First-principles data

## PtPdTe₃Se, neutral missing Se atom (VSe) in a sheet, simulation box of 24 atoms
r²SCAN+rVV10 results
remark: doubtful
work function: 5.51 eV

## Ta3RuSe8 [Cm]
r²SCAN+rVV10 results
lattice constant a: 6.803 Å
lattice constant b: 25.48 Å
lattice constant c: 3.457 Å

## 8H-ZnS, I dopant on a S site (IS) (site 4 of 4), 12.5% I-doped
r²SCAN results
remark: doubtful: the moment doesn't fit the electron count, so bands are partly filled on this k-mesh
net spin moment of the cell: 0.817 μB
largest spin moment on one atom: 0.209 μB

## LaPtGa₃ (1 0 0) surface [I4mm], 4.3 Å thick film
r²SCAN+SOC results
remark: doubtful: it includes the strain energy of another functional's geometry
surface energy: 1.23 J/m2

## ZrCu₂In (1 1 0) surface [Fm-3m], 6.7 Å thick film
GGA-PBEsol results
surface energy: 1.66 J/m2

## L10 CoNi
MEAM (force field) results
volume: 11.0 Å³/atom

## CaInAlS4 [Cmcm]
r²SCAN results
lattice constant a: 7.553 Å
lattice constant b: 11.59 Å
lattice constant c: 7.733 Å

## InGa2Te4 [I-42m], (101) surface, 10.9 Å film
AM05 results
remark: doubtful: it includes the strain energy of another functional's geometry
surface energy: 0.25 J/m2

## ScRhGa₅ [P4/mmm], neutral missing Rh atom (VRh), 28-atom cell, chemical potentials of the pure elements
PET-MAD-S 1.6 (machine-learned potential) results
formation energy: 2.25 eV

## LiLa2FeO6 [R-3], Ir substituting for Fe, 1 in 4
r²SCAN results
remark: not the ground state
lattice constant a: 5.492 Å
lattice constant c: 13.14 Å
mean distance from the doped site to its 6 nearest neighbours: 1.947 Å
change in volume per atom: 2.075 %

## HfZrTaS6, Br substituting for S (next to 1 Hf and 2 Zr) in a sheet, 1 in 18
r²SCAN results
substitution energy: 0.00 eV

## Fe₂Pt₃Ni₃ [F222], neutral Ni-on-Pt antisite (NiPt) (next to 4 Fe, 4 Ni and 4 Pt), simulation box of 32 atoms
GGA-PBEsol results
remark: doubtful: it relaxed to a cell whose proportions differ from the given one's by over 8%
density of states within about 0.4 eV of the Fermi level: 0.947 states/eV per atom
spin polarisation near the Fermi level: -54.29 %
net spin moment of the cell: 38.12 μB
largest spin moment on one atom: 3.097 μB

## CaWO₄ [P2/c]
r²SCAN results
volume: 12.7 Å³/atom
lab value: CaWO4 (I41/a): volume = 13.02 Å³/atom (298 K, diffraction)

## A15 Mo₃Si [Pm-3n], Cr dopant on a Si site (CrSi), 1/8 substitution
SevenNet-0 (machine-learned potential) results
substitution energy: 1.77 eV

## SrPtCuAs₂ (1 0 0) surface [P4/nmm], 4.3 Å thick film
r²SCAN+SOC results
work function: 3.63 eV

## ScZrCu4Ga2 [P-6m2]
GGA-PBEsol results
elastic constant C33: 228.6 GPa
elastic constant C44: 53.55 GPa
Poisson's ratio (Hill average): 0.290
longitudinal speed of sound in a polycrystal: 5.345 km/s
transverse speed of sound in a polycrystal: 2.907 km/s
elastic Debye temperature: 392.8 K